Simulation summary

When zinc-blende ZnTe is calculated with DFT (LDA), the mean electron effective mass is 0.08 m_e. Measurements on it find an electron mass of 0.12 m_e (average weighted mass).
When CdNi6Ta in P4/mmm is calculated with hybrid DFT (HSE06), the calculated band gap is 0.00 eV.
We ran DFT (LDA) on IrW3 in Pm-3n (remark: doubtful: it includes the strain energy of another functional's geometry) and found that its formation energy is -0.01 eV/atom.
We ran DFT-PBEsol on Cu4Ru2NbTa in Pmm2 and found that its calculated band gap is 0.00 eV.
When PdCrO4 in Cmmm (spins 120° spiral) is calculated with DFT-PBEsol, the net magnetic moment is 0.00 μB/atom.
We ran r2SCAN+D3(BJ) on C8H7NS2 in P21 (remark: doubtful) and found that its mean electron effective mass is 4.05 m_e.
We ran DFT (r2SCAN) on SnNiCo2 in P4/mmm (cell parameters taken from Pd2NiSn) and found that its calculated band gap is 0.00 eV.
We ran hybrid DFT (HSE06) on Sn2Ge3SSe4 in R3m (+1.2% equibiaxial strain in (10-10)) and found that its volume is 24.8 Å³/atom.
When In2CuPd6 in C2/m is calculated with DFT (r2SCAN), the volume is 15.7 Å³/atom.
We ran hybrid DFT (HSE06) on FeScLa2O6 in P-6m2 and found that its hole mass (harmonic mean over directions) is 1.167 m_e and its largest spin moment on one atom is 4.161 μB.
When Co12LaB6 in R-3m is calculated with DFT (LDA) (remark: doubtful: it includes the strain energy of another functional's geometry), the formation energy is -0.44 eV/atom.
When C7H6N4S in P-1 is calculated with DFT (LDA) (remark: doubtful: it includes the strain energy of another functional's geometry), the formation energy is 0.02 eV/atom.
We ran vdW-DF3-opt1 on Al6RuCu5 in Cmmm and found that its volume is 12.9 Å³/atom.
We ran hybrid DFT (HSE06) on Ba3CdO4 in Cmmm (remark: doubtful: two programs disagree under PBEsol) and found that its mean distance to the nearest neighbour is 2.433 Å and its lattice constant a is 7.742 Å.
We ran hybrid DFT (HSE06) on Ga2ZnGeO6 in R3 and found that its mean electron effective mass is 0.26 m_e.
We ran mBJ on MgGeZnSe3 in P3m1 (at 1 gigapascals) and found that its calculated smallest direct gap is 1.589 eV.
When ZrSeTe in P3m1 (+2.4% equibiaxial strain in (0001)) is calculated with rev-vdW-DF2, the volume is 28.4 Å³/atom.
When Ga2In4P3As3 in P-4m2 is calculated with DFT-PBEsol, the elastic Debye temperature is 291.0 K.
When Lu2TeS in R-3m is calculated with PET-OMat-S (machine-learned potential), the shear modulus (Hill average) is 35.71 GPa, the Young's modulus (Hill average) is 93.18 GPa, the elastic constant C11 is 120.3 GPa, the elastic constant C12 is 48.55 GPa, the elastic constant C13 is 62.77 GPa and the elastic constant C33 is 129.3 GPa.
We ran DFT-PBEsol on B7N5P2 in R3m and found that its formation energy is -0.67 eV/atom.
When CoCr in Pnma (at 20 gigapascals) is calculated with PBEsol+DMFT, the largest lasting moment of a d shell in the paramagnet is 0.325 μB, the largest instantaneous moment of a d shell is 2.001 μB and the mass enhancement of the quasiparticles is 1.366.
When MgGeO3 ilmenite (under uniaxial strain of +0.5% in the [0001] direction) is calculated with DD-r2SCANH, the calculated band gap is 7.53 eV. In experiments on unstrained MgGeO3 (Pbca), the optical gap is 5.68 eV (polycrystal, 295 K, diffuse reflectance).
We ran PET-OMAD-S (machine-learned potential) on SbAl7As8 in Pmm2 and found that its lowest optical phonon at the zone centre (negative if imaginary) is 23.30 cm⁻¹.
When AuBGeS4 in I-4 is calculated with hybrid DFT (HSE06), the calculated smallest direct gap is 2.622 eV and the hole mass (harmonic mean over directions) is 1.224 m_e.
When RuRh2Al3 in P-3m1 (on the lattice of RuNi2Al3) is calculated with HISS, the calculated band gap is 0.00 eV.
When RbCoBiCl6 in P312 (spins ferromagnetic) is calculated with mTASK, the largest spin moment on one atom is 2.783 μB.
When RaP2O6 in P-31m is calculated with MS-PBEl, the mean electron effective mass is 0.50 m_e.
We ran G0W0+BSE on ZrPbO3 in Amm2 ([100], [010] shear strain component = +4.5%) and found that its refractive index at 589 nm with excitons is 2.551. In experiments on unstrained ZrPbO3 (Pbam), the refractive index is 2.16 (at 589 nm, least principal value).
We ran DFT (r2SCAN) on AgLuS2 in I41md and found that its mean electron effective mass is 0.28 m_e.
When InAuCu7 in Imm2 is calculated with TM (remark: doubtful: it includes the strain energy of another functional's geometry), the formation energy is -0.01 eV/atom.
When HgCu2GeS4 in Ama2 is calculated with hybrid DFT (HSE06) (remark: doubtful: it includes the strain energy of another functional's geometry), the formation energy is -0.25 eV/atom.
We ran hybrid DFT (HSE06) on Cs3InF6 in Fm-3m and found that its calculated band gap is 7.12 eV.